Zr3WMo2N6 (space group P1, #1), neutral antisite tungsten on the molybdenum sublattice (site 2 of 2), 36-atom supercell, referenced to the pure elements | DFT-PBEsol | energy of formation 0.47 eV
Mg2SSe (space group P-4m2), As substituting for Se, 1 in 8 | PBEsol+D3(BJ) (remark: doubtful: it includes the strain energy of another functional's geometry) | substitutional energy 3.14 eV
Ga2Al2SiO8 (space group C2/m), neutral O vacancy (next to 1 Al and 2 Si), 39-atom cell, from the pure elements | DFT (LDA) (remark: doubtful: it includes the strain energy of another functional's geometry) | energy of formation 6.47 eV
Th4CdCu (space group I422) | SevenNet-0 (machine-learned potential) | mixing enthalpy with respect to I4/mcm Th2Cu and I4/mcm Th2Cd 31.74 meV per atom
MoPt (space group Pmma), (100) surface, 6.7 Å film | DFT-PBE | average nearest-neighbor distance 2.705 Å | slab thickness between the outermost nuclei 4.435 Å | closest atom–atom distance 2.676 Å
ordered Zr0.25Ti0.75N (space group Pm-3m, #221), molybdenum substitutional on zirconium, 1 out of 4 | DFT-r2SCAN | DOS near EF (about ±0.4 eV) 0.433 states/eV per atom
ordered TaSe1.25S0.75, isolated sheet | DFT-PBE | workfunction 5.52 eV
Ti2Si3C5 (space group R3m, #160), neutral titanium vacancy (site 1 of 2), 40-atom supercell, referenced to the pure elements | WC (remark: doubtful: it includes the strain energy of another functional's geometry) | energy of formation 7.30 eV
Ga3AsSb2(11-20) slab (space group P3m1, #156), t_film = 6.3 Å | DFT-PBE (remark: doubtful: it includes the strain energy of another functional's geometry) | surface energy γ 0.48 J m⁻²
ThCr2Si2-type BaRh2As2 (space group I4/mmm, #139), neutral nitrogen at an interstitial site, 25-atom supercell, referenced to the pure elements | optB88-vdW (remark: doubtful: it includes the strain energy of another functional's geometry) | energy of formation 1.83 eV
alpha-Bi2Se3, isolated sheet, 1L | HSE06@PBE | calculated direct band gap 1.757 eV; vs experiment: Bi2Se3 (tetradymite-type, 6 quintuple layers, R-3m): optical gap 0.5 eV (few layers, film, 6 layers, optical absorption)
NaZnSb, (100) film, about 11 Å thick, with Li for the outermost Na | WC | conduction band minimum below the vacuum level 4.06 eV
RuAs(0 0 1) slab (space group Pnma, #62), t_film = 9.5 Å | DFT-PBEsol | surface energy γ 1.67 J m⁻²
half-Heusler ScPtSb, neutral platinum vacancy, supercell of 24 atoms | DFT-HSE06 | calculated max. energy gap near EF 0.479 eV | calculated energy gap between occupied and unoccupied states 0.479 eV
BaSrHf2O6(1 0 0) slab (space group I-42m, #121), t_film = 8.8 Å | MACE-MPA-0 (machine-learned potential) | surface energy γ 1.20 J m⁻²
rock-salt BaSe (space group Fm-3m), (110) surface, 4.7 Å film | HSE06@PBE | calculated direct band gap 3.240 eV; vs experiment: bulk BaSe (NaCl type, Fm-3m): smallest direct gap 3.66 eV (single crystal, 2 K, direct gap at X point)
KLi3PbO4 (space group P-1) | r2SCAN+rVV10 | heat of formation -1.72 eV/atom
Ga3ScAl2N6 (space group P31m, #157), neutral nitrogen vacancy (next to 1 Al and 3 Ga), supercell of 36 atoms | DFT-PBE | avg. 1NN radial relaxation around the defect (+ outward, − inward) -0.042 Å | maximum atomic displacement in the host lattice 0.076 Å
Al4GaP3As2 (space group Cm, #8) | DFT (LDA) | hole effective mass (harmonic mean over directions) 0.349 m_e
ordered Mg0.5Zn0.5Cl2 (space group P2/m, #10) | LDA (VWN) | calculated band gap 4.06 eV
Ga6AsSb5 (space group Pmm2, #25), indium substitutional on gallium (site 1 of 4), 1 out of 12 | DFT (LDA) (remark: doubtful: it includes the strain energy of another functional's geometry) | substitutional energy 0.21 eV
PTaC2(11-20) slab (space group R3m, #160), t_film = 12.1 Å | DFT-PBEsol (remark: doubtful: the cells may differ in a second way, such as a distortion that only some of them made, so their differences needn't come from the stated change) | surface energy γ 1.09 J m⁻²
Hf2CSn MAX phase, neutral hafnium vacancy, 32-atom supercell, referenced to the pure elements | DFT-r2SCAN | energy of formation 3.80 eV
Mg3Cd (space group P63/mmc), (10-11) surface, 14.9 Å film | DFT-PBE | calculated band gap 0.00 eV